Computed values

* Au7Cu in Fm-3m, no. 225: optB88-vdW compression modulus 132 GPa
* Ge2Si2TaW, (100) surface slab, about 8 Å thick (on the ordered crystal's own axes), with C for the outermost Ge: DFT (PBE) WF 4.51 eV
* AuK5P2 in P6_3/mmc, no. 194: DFT (PBEsol) volume per atom 31.5 Å^3/atom [observed: volume = 32.18 Å³/atom (diffraction)]
* La2S3Y in Immm, no. 71: PET-OMAD-S (machine-learned potential) E_form -2.08 eV atom⁻¹
* Al2N6Sc3Y in Cm, no. 8: r2SCAN meta-GGA cell parameter a 11.70 Å, b 3.469 Å, c lattice constant 7.884 Å, interaxial angle β in the conventional cell 96.25 deg
* L12 In3Sc(111), 10.3 Å film: PET-MAD-S 1.6 (machine-learned potential) E_surf 0.73 J/m^2
* AgAlSb2Te5 in P3m1, no. 156, zinc dopant on an aluminum site, 1 in 4: r2SCAN+rVV10 substitution energy 0.14 eV
* beta-ClCs(001), 13.8 Å film: HSE06@PBE calculated band gap E_g 5.94 eV [observed: bulk ClCs (Pm-3m): band gap = 8.1 eV]
* RhSb2Se8 in P-1: r2SCAN meta-GGA (remark: doubtful: it includes the strain energy of another functional's geometry) E_form -0.13 eV atom⁻¹
* PtNiGe2 in Pmc21, (010) surface, 6.0 Å film: DFT (PBE) WF 4.69 eV
* r-BN in R3m, no. 160, free-standing 2D crystal, 4 layers: rev-vdW-DF2 (remark: doubtful) CBM depth below vacuum 1.61 eV [observed: BN (cubic, F-43m): electron affinity = -0.3 eV]
* A15 SiV3, neutral silicon antisite on the vanadium site, 32-atom cell: DFT (PBEsol) electronic DOS in a window of about ±0.4 eV centered on the Fermi energy 0.973 states/eV per atom
* C54-Si2Ti(001), 10.6 Å film: DFT-LDA electronic DOS in a window of about ±0.2 eV centered on the Fermi energy 0.569 states/eV per atom
* tetragonal scheelite BiO4V, chlorine dopant on an oxygen site, 6.25% Cl: DFT (PBEsol) (remark: doubtful: differences from other cells or methods may come from unequal k-meshes, smearings or other settings) largest on-site spin moment 0.598 Bohr magnetons
* ordered Ga0.5In1.5O3 in R3, no. 146, neutral interstitial fluorine, 40-atom cell: revPBE net spin magnetic moment per cell 1 Bohr magnetons, largest on-site spin moment 0.141 Bohr magnetons
* InGaN2 in P3m1, neutral N vacancy (next to 1 Ga and 3 In), 32-atom cell: DFT (PBE) mean radial shift ⟨Δr⟩ of the defect's first neighbours (negative if inward) -0.040 Å, greatest distance moved by any host atom 0.180 Å
* O3SnZn(100) in C2/m, no. 12, 6.3 Å film: DFT (PBEsol) (remark: doubtful: it includes the strain energy of another functional's geometry) E_surf 0.77 J/m^2
* CGeSeZn in R3m, no. 160, bromine dopant on a selenium site, 1 in 7: DFT (PBE) (remark: doubtful) electronic DOS in a window of about ±0.4 eV centered on the Fermi energy 0.121 states/eV per atom
* SSeW in Cm, no. 8: PBE+D3(BJ) average interlayer spacing 6.238 Å
* ordered GaP0.4As0.6 in Imm2, no. 44: PET-OMAD-S+D3(BJ) (machine-learned potential) Debye characteristic temperature from elastic data 339.0 K
* S2Se2TaW in P3m1, no. 156, phosphorus dopant on a selenium site (site 1 of 4), 1 in 12: PBE+D3(BJ) cell parameter a 3.281 Å, c lattice constant 24.76 Å, mean dopant-site bond length (CN = 3) 2.436 Å, atomic volume change ΔΩ/Ω_0 -0.370 %
* Sc2SeTe2 in R3m, sheet, 3 layers: PBE+D3(BJ) (remark: doubtful) CBM depth below vacuum 4.68 eV
* SnSiO4 in Cmmm: HSE06@PBE calculated lowest direct bandgap 4.058 eV
* BrOTi in Pmmn, no. 59, free-standing 2D crystal, 1 layer: r2SCAN+D3(BJ) WF 4.82 eV